Simulation summary

Formula	Space group	System	measured	Method	Remark	Result
Pt2LaSi2	P4/nmm, No. 129	Ge-on-Si substitution (4-fold site), Ge doping level: 12.5%	-	PBE	-	lattice constant a 4.348 Å; lattice constant c 9.863 Å; mean distance from the doped site to its 4 nearest neighbours 2.530 Å; change in volume per atom 0.924 %
Al3GaIn2P6	P31m, No. 157	-	-	GFN1-xTB (tight binding)	-	longitudinal speed of sound in a polycrystal 5.743 km/s; transverse speed of sound in a polycrystal 3.043 km/s; elastic Debye temperature 355.8 K
SbSeI (antimony selenide iodide)	Pnma, No. 62	neutral F in an interstitial position, 24-atom cell, chemical potentials of the pure elements	-	PBEsol+D3(BJ)	doubtful: it includes the strain energy of another functional's geometry	defect formation energy -1.70 eV
Sn3Mg2O8	P63mc, No. 186	Au-on-Mg substitution (6-fold site), 1 out of 4	-	mBJ	-	calculated widest gap near the Fermi level 0.840 eV; calculated gap between filled and empty levels 0.000 eV
ZnMgSiO4	I212121, No. 24	Al-on-Zn substitution, 1 out of 4	-	PW91	doubtful	net spin moment of the cell 0.270 μB; largest spin moment on one atom 0.050 μB
AgTh2(101) surface	I4/mcm, No. 140	6.8-Å-thick slab	-	PBEsol	-	density of states within about 0.2 eV of the Fermi level 1.514 states/eV per atom
Mo2S2SeTe	P3m1, No. 156	-	-	rVV10	-	lattice constant a 3.339 Å; lattice constant c 26.15 Å
matlockite-type BaFI	P4/nmm	neutral F vacancy, 24-atom cell	-	PBEsol	-	net spin moment of the cell 1 μB; largest spin moment on one atom 0.026 μB
rock-salt TiN	Fm-3m	(001) surface, 4.2 Å film	-	PW91	doubtful: it includes the strain energy of another functional's geometry	surface energy 1.32 J/m2
Sn2TiS3Se3	R3, No. 146	2D form, 2L	-	r2SCAN+rVV10	-	calculated band gap 0.26 eV
α-germanium(II) selenide	-	-	smallest direct gap 1.21 eV (orthorhombic layered, 300 K, photoreflectance)	LDA	-	calculated smallest direct gap 0.580 eV
LuRbSe2	R-3m, No. 166	Sb-on-Se substitution, 1 out of 14	-	PBE	-	net spin moment of the cell 0.998 μB; largest spin moment on one atom 0.227 μB
Pb3SSeTe(010) surface	Imm2, No. 44	9.5-Å-thick slab	-	HSE06@PBE	-	ionization energy 4.85 eV
TaMo3S8	P-6m2	P substituting for S (site 1 of 4), 1 in 24	-	r2SCAN+D3(BJ)	-	lattice constant a 3.211 Å; lattice constant c 24.54 Å; mean distance from the doped site to its 3 nearest neighbours 2.444 Å; change in volume per atom 0.042 %
SiGe5N8	Cc, No. 9	neutral vacancy on the Ge sublattice (site 5 of 5), 28-atom cell, chemical potentials of the pure elements	-	PET-OMat-S (machine-learned potential)	-	defect formation energy 8.88 eV
Ga5As4Sb(010) surface	Imm2, No. 44	10.2-Å-thick slab	-	HSE06@PBE	-	electron affinity 4.01 eV